Simulation summary

formula; space group; case; functional; remark; result; experimental value
platinum tin sulfide (PtSnS); #198; (001) surface, 9.2 Å film; HSE; -; theoretical energy band gap 1.1 eV; -
MoSeTe; P3m1; sheet, 1 layer; rev-vdW-DF2; -; E_f -0.4 eV per atom; -
AsCoCuSb(11-20) slab; #156; 3.8 Å film; GGA-PBE; doubtful: it includes the strain energy of another functional's geometry; E_surf 0.8 J/m²; -
cristobalite-type AsBO4(100) slab; -; 4.5 Å film; GGA-PBE; -; theoretical minimum direct energy gap 2.921 eV; -
aluminum gallium fluoride (AlGa2F9); #164; -; GGA-PBEsol; -; "modulus of rigidity (Hill average) 63.66 GPa; Hill-averaged Young's modulus 162.9 GPa; highest phonon frequency at q = 0 for the cell used in the calculation 720.0 cm-1; Voigt-Reuss-Hill Poisson ratio ν_VRH 0.280; isotropic aggregate V_P 7.583 km/s; transverse elastic wave velocity in the polycrystal 4.193 km/s"; -
thorium cobalt silicide (ThCoSi3); #107; (100) surface, 8.3 Å film; r²SCAN; -; "average nearest-neighbor distance ⟨d_NN⟩ 2.398 Å; height difference between the highest and lowest nuclei in the film 6.410 Å; min. internuclear distance 2.166 Å"; -
barium strontium copper oxide (BaSrCuO3); #44; (010) surface, 6.0 Å film; GGA-PBEsol; -; D(E) averaged from about 0.2 eV below to about 0.2 eV above E_F 0.363 states/eV per atom; -
Mn3Ir intermetallic; -; (0001)-cut slab, about 8 Å thick; GGA-PBE; -; electron work function 5.0 eV; -
Cs4Te5Se; Cm; -; GGA-PBE; -; "ρ 4.390 g/cc; average nearest-neighbor distance ⟨d_NN⟩ 3.150 Å; lattice parameter along the a axis 12.65 Å; b 8.546 Å; c-axis lattice parameter 8.741 Å; β (conventional cell) 91.50 °"; -
Al3As2Ga2P3(100) slab; #44; 4.0 Å film; DFT-LDA; doubtful: it includes the strain energy of another functional's geometry; E_surf 0.8 J/m²; -
Al5As10B2Ga3; #160; -; GGA-PBE; doubtful: the k-mesh, or the interpolation on it, may be too coarse; "lattice parameter along the a axis 3.996 Å; c-axis lattice parameter 95.42 Å"; -
D022 Al3Nb(100) slab; -; 5.8 Å film; rVV10+SOC; -; D(E) averaged from about 0.2 eV below to about 0.2 eV above E_F 0.693 states/eV per atom; -
Pt; -; -; GGA-PBE; -; "lattice parameter along the a axis 3.968 Å; ρ 20.75 g/cc; average nearest-neighbor distance ⟨d_NN⟩ 2.806 Å; min. internuclear distance 2.806 Å"; a = 3.924 Å (291 K, X-ray diffraction), density 21.3 g/cm³ (293 K)
Cd2SSe; #160; -; Stillinger-Weber (force field); -; average volume per atom 26 Å^3/atom; -
Mo; -; -; LDA (VWN); -; "D(E) averaged from about 0.2 eV below to about 0.2 eV above E_F 0.629 states/eV per atom; mean Fermi velocity ⟨v_F⟩ 7.909 10⁵ m/s"; -
BiSbSe2Te; -; point defect Cl(Se) (next to 1 Bi and 2 Sb) in a sheet, 1 in 8; GGA-PBEsol; -; "lattice parameter along the a axis 4.216 Å; b 7.242 Å; thickness t measured between outermost atomic centres 7.039 Å; mean dopant-site bond length (CN = 3) 2.904 Å; relative change in area per atom 3.470 %"; -
cadmium chloride (CdCl2); #115; atomically thin sheet, 1 layer; PBE+D3(BJ); -; E_f -1.1 eV per atom; -
tungsten aluminum arsenide (WAlAs); #107; -; optB88-vdW; doubtful: it includes the strain energy of another functional's geometry; E_f -0.1 eV per atom; -
beta-GaAlO3; C2/m; -; HSE06@PBE; -; theoretical minimum direct energy gap 4.843 eV; GaAlO3 (alloy, R-3c): band gap 6.45 eV (film, XPS energy-loss onset)
Y2CN3Br; Cmmm; S substituting for N (next to 4 Y), 1 in 12; GGA-PBE; doubtful; "net μ_spin per cell 0.259 μ_B; largest on-site spin moment 0.033 μ_B"; -
diamond cubic Sn(110) slab; -; 11.8 Å film, hydrogen-capped; AM05; -; valence band maximum below the vacuum level 4.4 eV; -
BaGaO6SrV; #216; -; PBEsol+U; doubtful; reciprocal of the direction-averaged inverse hole effective mass 1.138 mₑ; -
1T-PtSe2; #164; point defect As(Se), 1 in 18; PBE+D3(BJ); doubtful; D(E) averaged from about 0.4 eV below to about 0.4 eV above E_F 0.251 states/eV per atom; -
Janus SSeSn; #156; atomically thin sheet, 1 layer; r2SCAN+D3(BJ); doubtful; electron affinity 5.0 eV; -